Crystal	Symmetry	experimental value	Functional	Result
ZrSb12O20	I23	-	r²SCANh	calculated least direct gap 3.65 eV; calculated band gap with spin-orbit coupling 3.32 eV; density 6.20 g/cm³; energy above competing phases 145 meV/atom
Dion–Jacobson layered perovskite potassium calcium niobate	P2$_1$/m, no. 11	optical gap 3.5 eV (at an unstated temperature)	hybrid DFT (HSE06)	calculated least direct gap 3.50 eV; density 4.19 g/cm³; energy above competing phases -3 meV/atom